Computed values

We ran HSE06 on a vanadium dopant on an Au site in L12-ordered Au₃Cu (1 of 24 replaced) and found that its N(E) within ~0.4 eV of EF is 0.248 states/eV per atom, its degree of spin polarisation around EF is 0.05 % and its largest on-site spin moment is 2.596 μ_B.
We ran SG4 on the neutral Nb_W defect in C₆Nb₂Si₃W [#156] (supercell size: 48 atoms) and found that its N(E) within ~0.4 eV of EF is 0.263 states/eV per atom.
When La₂Ni₂PSb [#187] is calculated with PBEsol, the N(E) within ~0.4 eV of EF is 0.596 states/eV per atom.
We ran HSE06 on Pd substituting for Pt (next to 11 Pt and 1 Rh) in RhPt8 [I4/mmm] (1 in 24) and found that its N(E) within ~0.4 eV of EF is 1.238 states/eV per atom.
When the neutral Nb_Mo defect in Mo₈NbSi₆V [#5] (supercell size: 32 atoms) is calculated with HSE06, the N(E) within ~0.4 eV of EF is 0.466 states/eV per atom.
We ran PBEsol+U on CuFePd₂ [#123] and found that its N(E) within ~0.4 eV of EF is 0.501 states/eV per atom, its degree of spin polarisation around EF is -50.26 % and its largest on-site spin moment is 3.666 μ_B.
When AlCa₂LaN [#123] is calculated with HSE06, the N(E) within ~0.4 eV of EF is 0.624 states/eV per atom.
When a neutral As vacancy (next to 2 As and 1 Pd) in Ca3Pd2As4 [C2/m] (36-atom cell) is calculated with r²SCAN, the N(E) within ~0.4 eV of EF is 0.317 states/eV per atom.
We ran SCAN on Pb substituting for Al in Ti2AlC MAX phase [P63/mmc] (25% Pb) and found that its N(E) within ~0.4 eV of EF is 0.370 states/eV per atom.
We ran r²SCAN on the neutral Zn_Ge defect (site 3 of 3) in Ca₂GaGe₄Zn₃ [#115] (supercell size: 30 atoms) and found that its N(E) within ~0.4 eV of EF is 0.254 states/eV per atom.
We ran HSE06 on the neutral V_As defect (9-fold site) in As₂Ge₂HfZr [#99] (supercell size: 24 atoms) and found that its N(E) within ~0.4 eV of EF is 0.309 states/eV per atom.
When Ti2Mo2N3 [I4/mmm] is calculated with r²SCAN, the N(E) within ~0.4 eV of EF is 0.400 states/eV per atom.
When the neutral V_Ni defect (site 3 of 3) in CuNi₃ [#139] (supercell size: 32 atoms) is calculated with r²SCAN, the N(E) within ~0.4 eV of EF is 1.078 states/eV per atom, the degree of spin polarisation around EF is -68.01 %, the cell spin magnetic moment is 14.01 μ_B and the largest on-site spin moment is 0.716 μ_B.
We ran HSE06 on the Al_Fe defect (site 6 of 6) in CoFe₁₁ [#187] (9.09% Al doping) and found that its N(E) within ~0.4 eV of EF is 0.487 states/eV per atom, its degree of spin polarisation around EF is -53.77 %, its cell spin magnetic moment is 32.69 μ_B and its largest on-site spin moment is 3.309 μ_B.
We ran LDA (VWN) on MoReS3Te [Pm] and found that its N(E) within ~0.4 eV of EF is 0.577 states/eV per atom.
When face-centered cubic Rh is calculated with LDA, the N(E) within ~0.4 eV of EF is 1.412 states/eV per atom.
We ran r²SCAN+rVV10 on Sr2MnReSi2 [P-4m2] and found that its N(E) within ~0.4 eV of EF is 0.608 states/eV per atom, its degree of spin polarisation around EF is -2.15 % and its largest on-site spin moment is 3.293 μ_B.
We ran PBEsol on Cu substituting for Au in HfAuIn [Cmcm] (1 in 10) and found that its N(E) within ~0.4 eV of EF is 0.381 states/eV per atom.
We ran r²SCAN+rVV10 on the Mo_Fe defect (next to 12 Ni) in Fe₃MnNi₈ [#22] (1 of 9 replaced) and found that its N(E) within ~0.4 eV of EF is 0.704 states/eV per atom, its degree of spin polarisation around EF is -49.68 %, its cell spin magnetic moment is 49.87 μ_B and its largest on-site spin moment is 3.599 μ_B.
We ran r²SCAN on the Cd_Zr defect (15-fold site) in Mn5Si3-type Si₃Zr₅ (1 of 20 replaced) and found that its N(E) within ~0.4 eV of EF is 0.497 states/eV per atom.
When the Sr_La defect (11-fold site) in Cu₂La₅Ni₅ [#12] (1 of 15 replaced) is calculated with r²SCAN, the N(E) within ~0.4 eV of EF is 0.657 states/eV per atom.
When the neutral V_Sr defect in AgBaPdSr [#216] (supercell size: 32 atoms) is calculated with r²SCAN+SOC, the N(E) within ~0.4 eV of EF is 0.458 states/eV per atom.
We ran r²SCAN on the Sn_Al defect (site 3 of 5) in Al₇Ba₂Ge [#115] (1 of 28 replaced) and found that its N(E) within ~0.4 eV of EF is 0.256 states/eV per atom.
We ran PBEsol on AgCu5Zn4 [P4/mmm] (remark: doubtful) and found that its N(E) within ~0.4 eV of EF is 0.239 states/eV per atom.
When the Cr_Pt defect (next to 6 Te) in Pt₃Se₆Te₂V [#164] (1 of 9 replaced) is calculated with rVV10, the N(E) within ~0.4 eV of EF is 0.461 states/eV per atom, the degree of spin polarisation around EF is 52.78 %, the cell spin magnetic moment is 6.513 μ_B and the largest on-site spin moment is 2.737 μ_B.
When Ta7Ir [Pm-3] is calculated with r²SCAN, the N(E) within ~0.4 eV of EF is 0.804 states/eV per atom.
We ran OFR2 on the Cu_Al defect in D0c AlPt₃ (1 of 8 replaced) and found that its N(E) within ~0.4 eV of EF is 0.644 states/eV per atom.
When CuFeO₃SSr₂ [#129] is calculated with PBEsol+SOC, the N(E) within ~0.4 eV of EF is 0.372 states/eV per atom, the largest on-site spin moment is 3.495 μ_B and the largest orbital moment magnitude on any atom is 0.066 μ_B. Experiment gives it an ordered moment of 3.42 μB (for Fe, 1.5 K, neutron powder diffraction).
When Ga₃Pt₃Sc [#148] is calculated with PBEsol, the N(E) within ~0.4 eV of EF is 0.285 states/eV per atom.
We ran r²SCAN+D3(BJ)-ATM on Ba₅Bi₃ [#193] and found that its N(E) within ~0.4 eV of EF is 0.398 states/eV per atom.
When Ag₂Pt₄SSe₇ [#1] (intermediate pair) is calculated with r²SCAN, the N(E) within ~0.4 eV of EF is 0.466 states/eV per atom and the energy of the pair relative to the two isolated defects is 0.003 eV.
We ran r²SCAN on the In_Sn defect (site 3 of 3) in BiSe₆Sn₅ [#12] (1 of 20 replaced) (remark: doubtful: the cells may differ in a second way, such as a distortion that only some of them made, so their differences needn't come from the stated change) and found that its N(E) within ~0.4 eV of EF is 0.283 states/eV per atom.